TiPN3 (space group Cc) / r2SCAN, for one domain at 0 K / magnitude of d_33 along [001]: 1.6 pC/N
β-dysprosium dihydride / r2SCAN / V/N: 11.6 Å³/atom [expt.: volume = 11.72 Å³/atom (diffraction)]
trigonal LiSrLaCl6 (space group P3) / r2SCAN+rVV10 / magnetization M: 0.00 μB/atom
tetragonal Mo2CuAl5 (space group P-4m2) / r2SCAN / V/N: 14.4 Å³/atom
monoclinic MgPH (space group C2) / G0W0@r2SCAN / minimum direct G0W0 band gap (r2SCAN starting point): 3.87 eV / lowest direct bandgap relative to the fundamental bandgap (one-shot GW from r2SCAN): 0.39 eV
Sc2Mg3Cd3 (space group R3m) / r2SCAN / resistivity ρ at 300 K: 13.4 μΩ cm
SrZnF4 (space group I41/a), temperature: 300 / Boltzmann equation in r2SCAN / average κ_L (r2SCAN, 300 K): 1.86 W/m-K / lowest principal lattice thermal conductivity at 300 K from the phonon Boltzmann equation with r2SCAN force constants: 1.66 W/m-K / ratio of κ_L in the most conductive direction to that in the least conductive at 300 K (Boltzmann transport, r²SCAN): 1.18 / mean relative phonon linewidth at 300 K (BTE, r2SCAN): 5.4 % / relative coherence contribution to the lattice thermal conductivity at 300 K (BTE, r2SCAN): 24 %
LiRu (space group Pm-3m) / r2SCAN / largest site-resolved magnetic moment: 1.51 μ_B / magnetization: 0.74 T / spin polarization ratio at the Fermi energy (absolute value): 37 % / magnetic energy difference ΔE = E_other − E_FM (lowest-energy other order): 14.8 meV per magnetic atom